Calculated properties

compound	space group	case	method	remark	highest phonon wavenumber at q = 0 (without LO–TO splitting) [1/cm]	measured
Mn3CrCoGe3	P6322	-	MACE-MPA-0 (machine-learned potential)	without LO-TO splitting	297	-
ZrAl5C4	P3m1	-	HSE06	without LO-TO splitting	665	-
Ti4N2O5	I4cm	-	r²SCAN	without LO-TO splitting	782	-
Ba3La6Fe2Co	P-31m	-	MACE-MPA-0 (machine-learned potential)	without LO-TO splitting	129	-
Ba4PtPd	C2/m	-	PET-OMat-S (machine-learned potential)	without LO-TO splitting	98	-
C28H26N4S4	P-1	-	r2SCAN+D3(BJ)	without LO-TO splitting	3112	-
Rb2BaPb2Te4	C2/m	-	PET-OMat-S (machine-learned potential)	without LO-TO splitting	127	-
Cs3SnSb3	Cm	-	MACE-MPA-0 (machine-learned potential)	without LO-TO splitting	145	-
Mg3CdPbSeTe4	Cm	-	MACE-MPA-0 (machine-learned potential)	without LO-TO splitting	249	-
carbon dioxide	P42/mnm	pressure: 2 GPa	PET-MAD-S 1.6+D3(BJ) (machine-learned potential)	without LO-TO splitting	2293	CO2 (alpha-CO2 (cubic), Pa-3): highest zone-centre phonon = 2344 cm⁻¹ (film, 65 K, infrared transmission spectroscopy)
Li4RuO4	I4/m	-	PBEsol	without LO-TO splitting	698	-
C32H30O8S2	P-1	pressure: 0.5 GPa	PET-OMAD-S+D3(BJ) (machine-learned potential)	without LO-TO splitting	3115	-
AgIn3P2Te2	P-4m2	-	PBEsol+D3(BJ)	without LO-TO splitting	312	-
Zr4NiIrGe2Si2	Cm	-	PET-OMat-S (machine-learned potential)	without LO-TO splitting	420	-
rock salt scandium nitride	Fm-3m	(001)-plane biaxial strain: +1%, cell clamped out of plane	PBEsol	without LO-TO splitting	308	ScN (Fm-3m): highest zone-centre phonon = 340.7 cm⁻¹ (film, spectroscopic ellipsometry)
Na2TiWN4	I-4	-	PBEsol0+SOC	without LO-TO splitting	1035	-